First-principles data

formula, space group, observed, method, result
Hf2GeO2, "R-3m, No. 166", -, DFT-r2SCAN, magnetic moment 0.0 μB per atom
B2O3, "Cmcm, No. 63", B2O3 (P3121): volume 9.05 Å³/atom (diffraction), r²SCAN+rVV10, volume 9 Å³ per atom